When Sn2GeSi5 (space group Pmm2) is calculated with GGA-PBE, the lowest ω_opt(Γ) (< 0 if imaginary) is 61.91 cm⁻¹.

We ran GGA-PBE on ordered ZnS₀.₄Se₀.₆ (space group I-4m2, #119) and found that its computed bandgap energy is 1.40 eV. When ZnS0.4Se0.6 (alloy, F-43m) is measured, the band gap is 2.83 eV (film, optical transmittance).

When Hf₂ZrNbS₈ (hafnium zirconium niobium sulfide) (space group P-3m1, #164) (-3% biaxial strain in the (0001) plane) is calculated with PBE+D3(BJ), the lattice constant a is 3.434 angstrom, the c lattice constant is 23.13 angstrom, the theoretical density is 5.605 g/cc, the average nearest-neighbor distance is 2.503 angstrom, the minimum first-shell coordination distance d_min of Zr is 2.519 angstrom and the maximum distance from Zr to its first-shell neighbors is 2.519 angstrom.

When InAl2PAs2 (space group I-4m2) is calculated with SevenNet-0 (machine-learned potential), the volume is 24.3 Å³/atom.